DFT results

chalcopyrite cadmium germanium arsenide
functional: r2SCAN meta-GGA
mean atomic volume: 25.3 Å³/atom

intermetallic Sc₄Li₂Al₃Ga (space group No. 38)
functional: GAM
remark: doubtful: it relaxed to a cell whose proportions differ from the given one's by over 8%
mean atomic volume: 18.9 Å³/atom

intermetallic LaYNi₄Sn₂ (space group No. 187)
functional: r2SCAN meta-GGA
mean atomic volume: 18.8 Å³/atom

hafnium tantalum germanide Hf₂TaGe₆ (space group No. 21)
functional: r2SCAN meta-GGA
mean atomic volume: 17.0 Å³/atom

MgMnTeSe (space group No. 25)
functional: PET-OMat-S+D3(BJ) (machine-learned potential)
mean atomic volume: 28.2 Å³/atom

intermetallic BaSr₃CaZn (space group No. 139)
functional: PET-OMat-S (machine-learned potential)
mean atomic volume: 45.6 Å³/atom

BaIrSO (space group No. 11)
functional: vdW-DF-cx
mean atomic volume: 19.8 Å³/atom

intermetallic ErPt (space group No. 62)
functional: PET-OMat-S (machine-learned potential)
mean atomic volume: 21.7 Å³/atom

vanadium niobium tungsten telluride V₂NbWTe₈ (space group No. 25)
functional: rVV10
mean atomic volume: 26.9 Å³/atom

intermetallic YZrZn₂ (space group No. 123)
functional: GGA-PBEsol
mean atomic volume: 19.7 Å³/atom

InGa₃Te₂Se₂ (space group No. 8)
functional: r2SCAN+D3(BJ)
mean atomic volume: 28.8 Å³/atom

Sn₂Ge₂SeTe₃ (space group No. 8)
functional: PET-MAD-S 1.6 (machine-learned potential)
mean atomic volume: 29.5 Å³/atom

aluminum selenide Al₂Se₅ (space group No. 9)
functional: HSE06+D3
mean atomic volume: 25.9 Å³/atom

SnPt2Se6 (space group P-31m)
functional: r2SCAN+D3(BJ)
mean atomic volume: 23.9 Å³/atom

tin zirconium sulfide Sn₂ZrS₆ (space group No. 12)
functional: rev-vdW-DF2
mean atomic volume: 22.8 Å³/atom

A15 Ta₃Au
functional: r2SCAN meta-GGA
mean atomic volume: 17.7 Å³/atom
lab value: volume 17.78 Å³/atom (diffraction)

magnesium zinc selenide Mg₃ZnSe₄ (space group No. 121)
functional: GGA-PBEsol
mean atomic volume: 25.2 Å³/atom

Ni3PtSi8 (space group Pm-3m)
functional: r2SCAN meta-GGA
mean atomic volume: 13.8 Å³/atom

SnSi2Ge6C (space group Cm)
functional: MACE-MPA-0 (machine-learned potential)
mean atomic volume: 21.1 Å³/atom

MgBeSn2P4 (space group I-4)
functional: r2SCAN meta-GGA
mean atomic volume: 22.3 Å³/atom

β-gallium(II) sulfide
functional: rev-vdW-DF2
mean atomic volume: 21.7 Å³/atom
lab value: volume 21.57 Å³/atom (diffraction)

intermetallic Sc₃Rh₄Cu (space group No. 166)
functional: r2SCAN meta-GGA
mean atomic volume: 15.4 Å³/atom

Ta5W4Al (space group P4/mmm)
functional: PET-OMat-S (machine-learned potential)
mean atomic volume: 17.1 Å³/atom

cesium technetium fluoride CsTcF₆ (space group No. 166)
functional: PET-MAD-S 1.6 (machine-learned potential)
mean atomic volume: 18.2 Å³/atom

strontium iridium oxide Sr₃IrO₆ (space group No. 12)
functional: HSE06 hybrid DFT
mean atomic volume: 14.8 Å³/atom

intermetallic Ag₇Mn (space group No. 2)
functional: PET-OMat-S (machine-learned potential)
mean atomic volume: 17.5 Å³/atom

intermetallic WCo₂Al (space group No. 123)
functional: r2SCAN+rVV10
mean atomic volume: 11.9 Å³/atom

Sr₂Cu₃S₄O (space group No. 44)
functional: DFT-LDA
mean atomic volume: 17.4 Å³/atom

Sr3Au2In7 (space group C2/m)
functional: PET-MAD-S 1.6 (machine-learned potential)
mean atomic volume: 26.7 Å³/atom

barium palladium sulfide BaPdS₂ (space group No. 63)
functional: r2SCAN meta-GGA
mean atomic volume: 25.8 Å³/atom

magnesium zinc nickel oxide MgZn₂NiO₄ (space group No. 65)
functional: rigid-ion Morse (force field)
mean atomic volume: 9.2 Å³/atom

hafnium tin oxide HfSn₃O₈ (space group No. 3)
functional: r2SCAN meta-GGA
mean atomic volume: 12.0 Å³/atom